Simulation summary

## rhombohedral AgCu [R-3m]
r²SCAN+SOC results
density of states within about 0.2 eV of the Fermi level: 0.275 states/eV per atom
mean Fermi velocity: 12.76 10⁵ m/s

## orthorhombic Sc<sub>2</sub>PtCuAl<sub>4</sub> [Amm2]
PET-MAD-S 1.6 (machine-learned potential) results
formation energy: -0.77 eV/atom

## orthorhombic Zr<sub>3</sub>In [Pmmm]
r²SCAN-L results
density of states within about 0.2 eV of the Fermi level: 1.240 states/eV per atom

## LaAgSb [I41md]
HSE06 results
remark: doubtful: it includes the strain energy of another functional's geometry
formation energy: -0.87 eV/atom

## Ba2Sr3Pd [Immm]
PBEsol results
elastic Debye temperature: 140.5 K

## cubic KRbTe [F-43m]
PET-OMAD-S (machine-learned potential) results
remark: without LO-TO splitting
highest zone-center phonon: 94 cm-1

## rhombohedral In<sub>3</sub>Al<sub>4</sub>P<sub>7</sub> [R3m], lattice fixed to that of In<sub>3</sub>Al<sub>4</sub>As<sub>7</sub>
HSE06 results
calculated band gap: 1.85 eV

## tetragonal SrRhGe<sub>3</sub> [I4mm]
PET-OMat-S (machine-learned potential) results
formation energy: -0.58 eV/atom

## α-trizinc divanadate
r²SCAN+rVV10 results
formation energy: -2.19 eV/atom

## Mg3Te2Cl2 [I213]
PBE0-1/3+SOC results
remark: without LO-TO splitting
highest zone-center phonon: 342 cm-1

## monoclinic LiSeSbS [Pm]
PBEsol results
calculated band gap: 0.00 eV

## ScAuGe [F-43m]
LDA results
volume: 19.3 Å³/atom
experiment: ScAuGe (P63mc): volume = 18.34 Å³/atom (diffraction)

## rhombohedral Pb<sub>2</sub>HfTiO<sub>6</sub> [R3], lattice fixed to that of Pb<sub>2</sub>HfZrO<sub>6</sub>
B3LYP results
calculated band gap: 3.83 eV

## Mg6SeSTe4 [No. 12]
PET-OMAD-S (machine-learned potential) results
volume: 23.3 Å³/atom

## monoclinic MnRuP<sub>4</sub> [P2/m]
r²SCAN results
volume: 14.0 Å³/atom

## trigonal KNaTeBr<sub>6</sub> [P312]
PET-OMAD-S (machine-learned potential) results
formation energy: -1.06 eV/atom

## TiMo2TaSi4 [Pmm2]
LAK results
remark: doubtful: it includes the strain energy of another functional's geometry
formation energy: -0.21 eV/atom

## CaGaAlSe2S2 [P21], +0.8% biaxial strain in the (010) plane
TASK results
calculated smallest direct gap: 2.599 eV

## monoclinic CoTe<sub>5</sub> [P2/m]
PBEsol results
mean distance from the Co site to its 6 nearest neighbours: 2.658 Å

## tetragonal Na<sub>2</sub>CuAsS<sub>4</sub> [I-42m]
HSE06 results
calculated band gap: 1.93 eV

## orthorhombic Al<sub>3</sub>BP<sub>4</sub> [Amm2]
HSE06 results
calculated band gap: 1.70 eV

## trigonal W<sub>3</sub>TiV<sub>2</sub>C<sub>6</sub> [P3m1]
PBEsol results
lowest optical phonon at the zone centre (negative if imaginary): 49.27 cm⁻¹

## NiAu4Cd [P4/mmm]
HSE06 results
density of states within about 0.2 eV of the Fermi level: 0.324 states/eV per atom

## monoclinic InScGaAl<sub>2</sub>N<sub>5</sub> [Cm]
PBEsol results
volume: 12.3 Å³/atom

## orthorhombic HfRuVN<sub>3</sub> [Imm2]
PBEsol+DMFT results
largest lasting moment of a d shell in the paramagnet: 0.278 μB
largest instantaneous moment of a d shell: 1.687 μB
mass enhancement of the quasiparticles: 1.312

## tetragonal Mg<sub>5</sub>InAl [P4/mmm]
SCAN+rVV10 results
remark: doubtful: the k-mesh, or the interpolation on it, may be too coarse
density of states within about 0.2 eV of the Fermi level: 0.322 states/eV per atom

## monoclinic InGaB<sub>2</sub>N<sub>3</sub>Sb [Cm]
HSEsol results
volume: 16.0 Å³/atom

## AlInSiS [Cc]
QSGW results
calculated band gap: 2.10 eV

## tetragonal Zn<sub>2</sub>SnSiAs<sub>4</sub> [I-42m], (001) in-plane biaxial strain of -0.8%
r²SCAN results
calculated smallest direct gap: 0.451 eV

## InB2As2Sb [Imm2]
PBEsol results
volume: 18.5 Å³/atom

## tetragonal Y<sub>3</sub>Au<sub>2</sub>In [P4/mmm]
PBEsol results
density of states within about 0.4 eV of the Fermi level: 0.707 states/eV per atom
highest zone-centre vibration of the computed cell: 177.3 cm⁻¹

## TiMoSe3Te [P3m1]
rVV10 results
density of states within about 0.2 eV of the Fermi level: 0.444 states/eV per atom
shear modulus (Hill average): 21.38 GPa
Young's modulus (Hill average): 55.21 GPa
elastic constant C11: 124.3 GPa
elastic constant C12: 40.12 GPa
elastic constant C13: 15.34 GPa